DFT results

crystal, space group, system, theory, result, measured
Ba24BeHf5O36, P-1, (1-11) surface, r²SCAN, γ_surf 0.62 J/m^2, -
HgGaS2Cl, Pnnm, -, G₀W₀@r2SCAN, calculated Eg^G₀W₀ 2.47 eV, -
Se2S, #5, -, HSE06, calculated energy gap 2.05 eV, -
potassium indium selenide (KInSe), #63, -, r2SCAN+rVV10, D_calc 4.18 g/cm3; signed distance to the hull of all other phases (positive above) -1 meV atom⁻¹; E_coh 3.07 eV/atom, -
calcium bismuth iodide (Ca2BiI), #187, -, r2SCAN+rVV10, D_calc 4.88 g/cm3; E_coh 3.39 eV/atom, -
barium iridium oxide (Ba3IrO6), #14, -, r²SCAN, volume per atom 16.8 Å³/atom, -
barium hafnium tantalum nitride (Ba5Hf4TaN10), #85, -, r²SCAN, incompressibility 114 GPa, -
zirconium vanadium manganese germanide (Zr2VMnGe2), #115, (111) surface plane, r²SCAN, E_vac − EF 4.32 eV, -
Al2HfSiSe4, #164, -, HSE06, volume per atom 27.2 Å³/atom, -
nickel cobalt selenide (Ni2Co2Se5), #194, -, r2SCAN+rVV10, largest local moment 1.00 μ_B; saturation magnetization 0.00 T; unsigned degree of spin polarisation at EF 0.00 %; energy of the lowest non-ferromagnetic order relative to the ferromagnetic state -107 meV per magnetic atom, -
Ba-Pt-In compound BaPt2In2, #139, -, r²SCAN, incompressibility 84 GPa, -
WMoS4, Pc, (100) surface, "band alignment (HSE06, as a correction to r2SCAN+rVV10)", limiting carrier injection barrier from rutile TiO2 (HSE06) -2.75 eV; hole barrier height from rutile TiO2 (HSE06) -2.75 eV; HSE06 conduction band offset at the most stable surface relative to rutile TiO2 0.84 eV, -
CsBO2, Pnma, -, r2SCAN+rVV10, volume per atom 17.8 Å³/atom, CsBO2 (R-3c): volume 18.71 Å³/atom (diffraction)
BaSb2O6, P-31m, interstitial H, "the study of a defect (r2SCAN, against HSE06's band edges, with one trapped carrier's self-interaction removed)", "energy of formation of the defect with the Fermi energy at the gap centre, in the growth limit that favours it 0.06 eV", -
scandium vanadium oxide (Sc2V2O7), #227, (111) surface plane, r²SCAN, γ_surf 0.93 J/m^2, -
platinum copper boride (Pt4CuB2), #164, -, r²SCAN, ΔEf -0.16 eV/atom, -
barium samarium aluminum oxide (BaSmAlO4), #19, -, r²SCAN, volume per atom 14.1 Å³/atom, -
TlGa3(BO3)4, #13, -, r2SCAN+rVV10, total magnetic moment per atom 0.00 μB per atom, -
silver cadmium aluminum selenide (AgCd2AlSe4), #121, -, r2SCAN+rVV10, total magnetic moment per atom 0.00 μB per atom, -
Cd3(BO3)2, Pnnm, -, r²SCAN, shear modulus μ 42 GPa; E-modulus 113 GPa, -
Sc17InTe9S18, Imm2, -, HSEsol, calculated energy gap 1.50 eV, -
Ta2IrPtGaGe, #160, -, r²SCAN, shear modulus μ 82 GPa; E-modulus 216 GPa, -
(211) ordered HgSe0.25S0.75 surface, #215, -, r²SCAN, γ_surf 0.22 J/m^2, -
K2Pb2(SO4)3, #199, -, r²SCAN, volume per atom 16.1 Å³/atom, -
scandium hafnium nitride (ScHfN2), #129, (110) surface plane, r²SCAN, E_vac − EF 1.95 eV, -
Ni-Rh-Pt compound NiRh2Pt2, #139, -, r²SCAN, incompressibility 257 GPa, -
bismuth aluminum oxide (BiAlO3), #148, -, r²SCAN, conduction-band effective mass 0.99 m₀, -
Na3Sr2Ca2In3O10, #12, -, r²SCAN, volume per atom 13.5 Å³/atom, -
beta-GaS, #194, -, r2SCAN+rVV10, volume per atom 21.6 Å³/atom, volume 21.57 Å³/atom (diffraction)
Pd4Si, Cmmm, (131) surface, r²SCAN, E_vac − EF 4.97 eV, -
CaAl3BO7, #14, -, HSE06, volume per atom 11.3 Å³/atom, -
Nd6O7Se2, P-3m1, -, r²SCAN, shear modulus μ 53 GPa; E-modulus 139 GPa, -